Formula	Space group	Case	Theory	Remark	Result	experiment
CBrN	Pmmn	-	r2SCAN+D3(BJ)	-	E_form 0.4 eV atom⁻¹	formation enthalpy 32.5 kcal/mol (298 K, alkaline hydrolysis calorimetry)
Al2SnTe	I-42d	-	DFT (r2SCAN)	doubtful	electron effective mass m* 0.33 mₑ	-
ordered Mg₀.₇₅Hg₀.₂₅S	#215	-	SCAN	-	E_form -1.3 eV atom⁻¹	-
Sn2CdS3	I4/mmm	-	DFT (LDA)	-	E_form -0.5 eV atom⁻¹	-
Al₄Zr₂C₅	#166	+0.5% uniaxial strain along [1-100]	SevenNet-0 (machine-learned potential)	-	strain energy per atom 0.255 meV atom⁻¹; uniaxial stress (+ tensile, − compressive) 1.337 GPa	-
LaNiSb	#194	+1.2% biaxial strain in the (10-10) plane	PET-OMat-S (machine-learned potential)	-	mean atomic volume 24 Å3/atom	-
CuNbO₃	#148	on the lattice of MnNbO3	hybrid DFT (HSE06)	-	calculated direct band gap 2.409 eV	unstrained CuNbO3 (C2/m): smallest direct gap 2.09 eV (powder, diffuse reflectance)
URhAl	P-62m	+0.75% uniaxial strain along [0001]	HISS	-	average DOS within approximately ±0.2 eV of the Fermi level 0.432 states/eV per atom; spin polarization P close to the Fermi level 9.56 %; largest local magnetic moment (spin contribution) 1.981 μ_B	unstrained URhAl (ZrNiAl type, P-62m): ordered moment 0.94 μB (for U, polarized neutron diffraction)
CdS	#160	at 1.5 GPa	DFT (r2SCAN)	-	electron effective mass m* 0.16 mₑ	CdS (P63mc) at ambient pressure: electron mass 0.2 m_e (300 K)
MgPt₂Ga	#225	-	hybrid DFT (HSE06)	-	mean atomic volume 15 Å3/atom	-
MgCd2Hg2Te5	R3m	-	PET-OMat-S+D3(BJ) (machine-learned potential)	-	mean atomic volume 35 Å3/atom	-
TiZnMg₂	#123	-	SevenNet-l3i5 (machine-learned potential)	-	mean atomic volume 18 Å3/atom	-